Simulation summary

r²SCAN+rVV10 run on Al5As3Se3 in Pm, neutral V_Al center (next to 4 As), 33 atoms/cell (remark: doubtful: the moment doesn't fit the electron count, so bands are partly filled on this k-mesh) finished: net μ_spin per cell = 2.673 μB, largest single-site spin moment (m_max) = 0.279 μB
HSE06 run on Sc4TiN5 in I4/mmm, neutral V_Sc center (site 1 of 2), 50 atoms/cell finished: D(E) averaged from about 0.4 eV below to about 0.4 eV above E_F = 0.066 states/eV per atom
LDA run on CdZn5O6 in C222, neutral V_Zn center (site 2 of 3), pure-element reservoirs, 24-atom supercell (remark: doubtful: it includes the strain energy of another functional's geometry) finished: E_f = 6.2 eV
PBEsol run on L10 FeNi in P4/mmm, (110) surface, 10.5 Å film finished: average nearest-neighbor distance = 2.454 angstrom, film thickness measured between the outermost atomic centers = 8.765 angstrom, shortest interatomic distance d_min = 2.428 angstrom
WC run on Co2Ga2Ge in P-3m1, (10-10) surface, 3.4 Å film finished: workfunction = 4.5 eV
optB88-vdW run on ordered PtS0.75Te1.25 in P3m1, neutral V_Pt center (site 4 of 4), pure-element reservoirs, 36-atom supercell (remark: doubtful: it includes the strain energy of another functional's geometry) finished: E_f = 3.2 eV
HSE06 run on ordered Zr0.5Ti0.5N in P-3m1, (10-10) surface, film thickness 3.6 Å finished: D(E) averaged from about 0.2 eV below to about 0.2 eV above E_F = 0.310 states/eV per atom
HSE06 run on Ba4Ca3Mg in P4/mmm finished: D(E) averaged from about 0.4 eV below to about 0.4 eV above E_F = 1.119 states/eV per atom
PET-OMAD-S (machine-learned potential) run on Sr2Ir2Sn in C2/c, (100) surface, film thickness 9.9 Å finished: surface energy σ = 1.2 J/m2
PBEsol run on IrPTe in Pmn21 (remark: doubtful: the gap is so narrow that the bands may be inverted) finished: conduction-band effective mass = 0.47 m_0
r²SCAN run on Y4ScSe7 in Cm, P_Se center (site 5 of 7), 1 out of 21 finished: D(E) averaged from about 0.4 eV below to about 0.4 eV above E_F = 0.168 states/eV per atom
LDA run on Sc4Rh8Zn2InGe in C2/m (remark: doubtful: it includes the strain energy of another functional's geometry) finished: mixing energy relative to Sc2Rh4ZnIn and Sc2Rh4ZnGe in the R-3m structure = -2.965 meV per atom
PBEsol run on quaternary Heusler CrFeCoGe in F-43m finished: lattice parameter a = 5.637 angstrom, density = 8.876 g/cm3, average nearest-neighbor distance = 2.441 angstrom, shortest interatomic distance d_min = 2.441 angstrom [observed: a = 5.771 Å (polycrystal, XRD)]
r²SCAN+D3(BJ) run on HfVS4 in P-3m1, Ti_V center, 1 out of 6 finished: lattice parameter a = 3.487 angstrom, c = 22.87 angstrom, mean distance between the dopant and its 6 nearest neighbours = 2.443 angstrom, change in average atomic volume = 1.174 %
r²SCAN+SOC run on Sr2Ir4AlGe3 in P-4m2, neutral V_Ir center (site 1 of 3), pure-element reservoirs, 30-atom supercell finished: E_f = 1.5 eV
HSE06 run on sphalerite (ZnS), Sn_Zn center, 1 out of 16 finished: ΔE_sub = 2.6 eV
r²SCAN run on Zr3Pt4Si4 in Immm finished: bulk modulus B = 198 GPa
r²SCAN run on Nb4Co6GaGe in P-6m2 finished: ΔE_f = -0.2 eV per atom
HSE06 run on AlVO4 in Cmcm, (110) surface, film thickness 9.1 Å finished: valence band maximum below the vacuum level = 8.9 eV
BEEF-vdW run on Sc2Cu3Al in P63/mmc, neutral Al_Sc center, pure-element reservoirs, 36-atom supercell (remark: doubtful: it includes the strain energy of another functional's geometry) finished: E_f = 0.1 eV
r²SCAN+SOC run on TiV2Sn in P42/mmc finished: D(E) averaged from about 0.4 eV below to about 0.4 eV above E_F = 1.344 states/eV per atom
PBEsol run on Sc2TaNbGe2, (001) slab, ca. 15 Å thick, outermost scandium exchanged for hafnium finished: D(E) averaged from about 0.2 eV below to about 0.2 eV above E_F = 1.022 states/eV per atom
HSE06+D3(BJ) run on ordered MoS1.5Se0.5 in Pmc21, neutral Se_S center (site 2 of 3), pure-element reservoirs, 24-atom supercell (remark: doubtful: it includes the strain energy of another functional's geometry) finished: E_f = 0.4 eV
r²SCAN run on PtCo7Si3Ge in Pm, neutral B interstitial, 24-atom cell finished: maximum displacement of a host atom from its unrelaxed position = 0.407 angstrom